Q: What does PET-OMAD-S (machine-learned potential) give for PbPt<sub>7</sub> [#225] (remark: without LO-TO splitting)?
A: The ω<sub>max</sub>(Γ) is 179 cm⁻¹.

Q: What does r2SCAN give for Cs2Hg2Br2I3Cl [Pm]?
A: The unit-cell edge length a is 8.072 angstrom, the b lattice parameter is 6.788 angstrom, the unit-cell parameter c is 8.735 angstrom, the density is 4.548 g/cc, the average distance from each atom to its closest neighbor is 2.824 angstrom and the cell angle beta (conventional cell) is 108.5 degrees.

Q: What does PBEsol give for Bi<sub>4</sub>CsTe<sub>6</sub> [#12] (ε<sub>biax</sub> = -1% in the (100) plane) (remark: doubtful: the gap is so narrow that the bands may be inverted)?
A: The electron effective mass m* is 0.15 m_e.

Q: What does r2SCAN give for Sn<sub>7</sub>Si [#115]?
A: The formation energy is 0.06 eV atom⁻¹.

Task: estimate the PET-MAD-S 1.6 (machine-learned potential) result for η-AuSn4 [Ccce].
Answer: volume 25.6 A^3/atom
Experimentally, AuSn4 (Aea2) has a volume of 24.84 Å³/atom (diffraction).

Q: What does HSE06 give for BiSr<sub>2</sub>SbO<sub>6</sub> [#148] (at p = 8 GPa)?
A: The computed minimum direct band gap is 4.268 eV and the hole effective mass m<sub>h</sub>* harmonically averaged over directions is 0.919 m_e.

Q: What does revTPSS give for CaGe<sub>3</sub>Te<sub>4</sub> [#6]?
A: The hole effective mass m<sub>h</sub>* harmonically averaged over directions is 0.146 m_e and the median optical transition energy E<sub>med</sub> is 1.985 eV.

Task: estimate the LDA result for CI<sub>3</sub>F<sub>3</sub>Si [#12] (remark: doubtful).
Answer: hole effective mass m<sub>h</sub>* harmonically averaged over directions 1.696 m_e

Q: What does LAK give for Ca3SeO6 [R-3]?
A: The hole effective mass m<sub>h</sub>* harmonically averaged over directions is 2.394 m_e.

Q: What does MACE-MPA-0 (machine-learned potential) give for Ti6C [P-31m] (on the lattice of Sc6C)?
A: The elastic stiffness coefficient c<sub>11</sub> is 6.86 GPa, the elastic stiffness coefficient c<sub>12</sub> is 15.11 GPa, the elastic stiffness coefficient c<sub>13</sub> is -8.43 GPa, the elastic stiffness coefficient c<sub>33</sub> is 20.87 GPa and the elastic stiffness coefficient c<sub>44</sub> is -2.76 GPa.

Q: What does r2SCAN give for BiLuSi<sub>2</sub>O<sub>7</sub> [#5]?
A: The density is 6.323 g/cc, the average distance from each atom to its closest neighbor is 1.738 angstrom, the unit-cell edge length a is 6.963 angstrom, the b lattice parameter is 9.000 angstrom, the unit-cell parameter c is 4.710 angstrom and the cell angle beta (conventional cell) is 100.7 degrees.

Q: What does r2SCAN give for In<sub>2</sub>CF<sub>2</sub> [#164]?
A: The bulk modulus B is 129 GPa.

Q: What does LAK give for GaYO<sub>3</sub> [#74] (remark: doubtful: it includes the strain energy of another functional's geometry)?
A: The formation energy is -3.01 eV atom⁻¹.

Q: What does PBEsol give for Ni<sub>5</sub>Sn [#189]?
A: The elastic stiffness coefficient c<sub>13</sub> is 135.4 GPa, the elastic stiffness coefficient c<sub>33</sub> is 341.4 GPa, the elastic stiffness coefficient c<sub>44</sub> is 63.68 GPa, the largest atomic spin magnetic moment is 0.101 μ_B, the Poisson's ratio (Voigt–Reuss–Hill average) is 0.343 and the polycrystalline longitudinal elastic wave velocity v<sub>l</sub> is 5.518 km/s.

Q: What does HSE06+D3 give for C<sub>2</sub>H<sub>8</sub>FN<sub>4</sub>O<sub>4</sub>P [#9] (-2.4% uniaxial deformation along [001])?
A: The electron effective mass m* is 3.09 m_e.

Task: estimate the HSE06 result for rhombohedral AlBiO<sub>3</sub> (ε<sub>biax</sub> = +1% in the (10-10) plane).
Answer: volume 11.3 A^3/atom

Task: estimate the LDA result for MgNi2O4 [Fd-3m] (remark: doubtful: it includes the strain energy of another functional's geometry).
Answer: formation energy -1.63 eV atom⁻¹

Task: estimate the SevenNet-l3i5 (machine-learned potential) result for CuAlOTe [P4/nmm].
Answer: formation energy -1.05 eV atom⁻¹

Q: What does PBEsol give for D022 Pd<sub>3</sub>Nb (at p = 2 GPa)?
A: The volume is 14.9 A^3/atom.
When Pd3Nb (I4/mmm) at ambient pressure is measured, the volume is 15.01 Å³/atom (diffraction).

Q: What does HSE06 give for B2 SnTe (at p = 4 GPa)?
A: The density of states N(E) averaged over approximately E<sub>F</sub> ± 0.2 eV is 0.574 states/eV per atom and the mean Fermi speed is 9.647 10⁵ m/s.

Task: estimate the PET-OMat-S+D3(BJ) (machine-learned potential) result for C<sub>5</sub>H<sub>12</sub>Cl<sub>2</sub>N<sub>4</sub>OZn [#2] (at p = 6 GPa).
Answer: lowest q = 0 optical phonon frequency ν<sub>opt</sub> (minus sign if imaginary) 59.54 cm⁻¹

Q: What does optB88-vdW give for SnAg<sub>3</sub>Ni<sub>12</sub> [#123]?
A: The density of states N(E) averaged over approximately E<sub>F</sub> ± 0.4 eV is 1.361 states/eV per atom, the spin polarisation near the Fermi level is -39.75 % and the largest atomic spin magnetic moment is 0.524 μ_B.

Q: What does HSE06 give for AgCuCo [#107] (at p = 8 GPa)?
A: The computed energy band gap is 0.00 eV.

Q: What does PBEsol give for Co<sub>4</sub>VSc<sub>3</sub> [#166]?
A: The net magnetic moment μ is 0.26 Bohr magnetons per atom.